Simulation summary

- wurtzite GaAs, (10-10)-oriented surface, film 10.6 angstroms in thickness: PBE ionization energy 4.93 eV [experiment: GaAs (F-43m): ionisation energy 5.4 eV (clean surface prepared in UHV, approximate)]
- ZnSe, (110)-oriented surface, film 6.0 angstroms in thickness: PBE0@PBE ionization energy 6.74 eV [experiment: ionisation energy 6.82 eV ((110) face)]